formula, space group, case, method, remark, result, experiment
Sr₂ZrNbO₆, "I4/m, No. 87", -, GGA-PBEsol, -, formation enthalpy -3.13 eV per atom, -
MnB4, Immm, +2.4% biaxial strain in the (100) plane, v2-sregTM, -, net spin moment 0.12 μB per atom, -
AlLiF₆, "Fm-3m, No. 225", -, SevenNet-l3i5 (machine-learned potential), -, volume 14.2 A^3/atom, -
K₃Na₂AuO₂Te, "P-4m2, No. 115", "(001) biaxial strain, ε = +1%", HSE, -, out-of-plane strain ε⊥ for the (001) orientation -0.463 %, -
Rh₄NiPtAl₆, "P4/mmm, No. 123", -, PET-OMat-S (machine-learned potential), -, C44 101.3 GPa; Poisson's ratio (Hill) 0.336; polycrystalline longitudinal sound velocity 5.657 km/s; vt (polycrystal) 2.813 km/s; Debye temperature from elastic constants 394.7 K, -
Cs2LiMnCl6, Fm-3m, -, GGA-PBEsol, -, volume 24.8 A^3/atom, -
Ni₃Pd₂Al, "C2/m, No. 12", in the Ni₃Cu₂Al lattice, GGA-PBEsol, -, DOS within ~0.2 eV of EF 0.880 states/eV per atom, -
ordered In₀.₆₂₅Ga₀.₂₅Sc₀.₁₂₅N, "P3m1, No. 156", -, LDA, doubtful: it includes the strain energy of another functional's geometry, formation enthalpy -0.69 eV per atom, -
Pb₃CdSe₄, "Amm2, No. 38", at 1 gigapascals, HSE, -, "calculated direct gap Eg,dir 1.123 eV; median optical excitation energy 3.311 eV", -
Ru₆Cd₅P, "Immm, No. 71", at 20 gigapascals, r²SCAN, -, distance from Cd to its farthest first-shell neighbor 3.235 Å; (V − V0)/V0 -10.04 %, -
AgIn₂Br₇, "R-3m, No. 166", -, LAK, -, DOS within ~0.2 eV of EF 0.304 states/eV per atom, -
AgTi₇, "Fm-3m, No. 225", -, optB86b-vdW, -, DOS within ~0.2 eV of EF 1.920 states/eV per atom, -
Li3RhH6, C2/m, -, r²SCAN, -, formation enthalpy -0.46 eV per atom, -
CsAgO₂, "Pmmm, No. 47", -, GGA-PBEsol, -, formation enthalpy -0.67 eV per atom, -
CrAu₃, "Pm-3m, No. 221", "(001) biaxial strain, ε = +1%", r²SCAN, -, volume 17.2 A^3/atom, -
TaSn₂PtSe₈, "P3m1, No. 156", -, LDA, -, DOS within ~0.4 eV of EF 0.233 states/eV per atom, -
Ru₄Pt₃, "I4/mmm, No. 139", -, PET-OMat-S (machine-learned potential), without LO-TO splitting, highest Γ-point phonon frequency 241 cm^-1, -
MgTiGe₂O₇, "C2, No. 5", -, HSE, -, "calculated direct gap Eg,dir 5.369 eV", -
La4IrSeS2, P2/m, +1.2% uniaxial strain along [001], PET-OMAD-S (machine-learned potential), -, volume 25.8 A^3/atom, -
NiPtF6, R-3, -, HSE, -, volume 12.6 A^3/atom, volume = 12.00 Å³/atom (diffraction)
AuAl, "Cmcm, No. 63", -, r²SCAN, -, volume 16.8 A^3/atom, -
Zr₃InN₂, "P6₃/mmc, No. 194", at 16 gigapascals, r²SCAN, -, DOS within ~0.4 eV of EF 0.440 states/eV per atom, -
KMgCuSe₂, "P2/c, No. 13", -, HLE16, -, harmonic mean of the directional hole effective masses 1.549 m₀, -
Mn4CoAl5, P4/mmm, "+1% biaxial strain in the (001) plane, other dimensions held", r²SCAN, -, DOS within ~0.2 eV of EF 0.494 states/eV per atom; spin polarisation in the vicinity of the Fermi level -34.29 %; largest on-site spin moment 2.906 Bohr magnetons; elastic strain energy 2.492 meV/atom; mean in-plane stress (negative in compression) 2.886 GPa, -
Ti2IrGe2, P4/mbm, -, MACE-MPA-0 (machine-learned potential), -, C44 104.2 GPa; Poisson's ratio (Hill) 0.295; polycrystalline longitudinal sound velocity 5.637 km/s; vt (polycrystal) 3.039 km/s; Debye temperature from elastic constants 405.8 K, -
MgTi₂O₄, "Cmcm, No. 63", "(001) biaxial strain, ε = -1.5%", PET-OMAD-S (machine-learned potential), -, elastic strain energy 5.208 meV/atom; mean in-plane stress (negative in compression) -5.792 GPa, -
In2VAsO8, I-4, -, GGA-PBEsol, -, median optical excitation energy 6.377 eV, -
Ca₂LaInCu₂Se₆, "Pm, No. 6", -, r²SCAN, -, average electron effective mass 0.27 m₀, -
LaCu₄Sn₂, "I4/mcm, No. 140", -, r²SCAN, -, lowest ω_opt(Γ) (< 0 if imaginary) 61.31 cm^-1, -
hexagonal WC, P-6m2, -1.5% uniaxial strain along [11-20], PET-OMat-S (machine-learned potential), -, "elastic strain energy 4.775 meV/atom; uniaxial stress (+ tensile, − compressive) -9.717 GPa", -
Mg₂NaAlSe₄, "I-42m, No. 121", -, GGA-PBEsol, -, compression modulus 39 GPa, -
MnCuZn₆, "P4/mmm, No. 123", "(001) biaxial strain, ε = +3%", PET-OMat-S (machine-learned potential), -, volume 14.1 A^3/atom, -